DFT results

According to r²SCANh, palmierite-type Ba$_{3}$Nb$_{2}$O$_{8}$ has a volume of 17 Å³ per atom. In the lab, it shows a volume of 17.29 Å³/atom (diffraction).
According to r2SCAN, orthorhombic Rb$_{3}$AuGe$_{4}$ (Pmmn, no. 59) has a volume of 33 Å³ per atom. Measurements on it find a volume of 32.68 Å³/atom (diffraction).
At the rev-vdW-DF2 level, Ca2N (R-3m) shows a volume of 23 Å³ per atom. In experiments on Ca2N (R-3m), the volume is 24.02 Å³/atom (298 K, diffraction).
According to r2SCAN, Ba2TeF2 (I4/mmm) has a volume of 27 Å³ per atom.
At the HSE06 level, monoclinic Ag$_{2}$CdSiTeS$_{3}$ (Cm, no. 8) shows a volume of 25 Å³ per atom.
At the r2SCAN level, CaCoSiN (P4/nmm) shows a volume of 14 Å³ per atom.
At the r²SCAN+rVV10 level, tetragonal Y$_{5}$SiTe$_{4}$ (I4/m, no. 87) shows a volume of 28 Å³ per atom.
At the r2SCAN level, TaFeGe (Pnma) (no spin) shows a volume of 14 Å³ per atom.
According to r2SCAN, orthorhombic Ag$_{2}$SiTe$_{2}$Se (Cmc2$_{1}$, no. 36) has a volume of 28 Å³ per atom.
At the r2SCAN level, monoclinic Na$_{4}$GaAl$_{2}$Si$_{3}$O$_{12}$Cl (Cc, no. 9) shows a volume of 15 Å³ per atom.
At the HSE06 level, triclinic Al$_{11}$O$_{15}$N (P1, no. 1) shows a volume of 9 Å³ per atom.
At the r²SCAN+rVV10 level, La3Bi2Te (C2/c) (no spin) shows a volume of 35 Å³ per atom.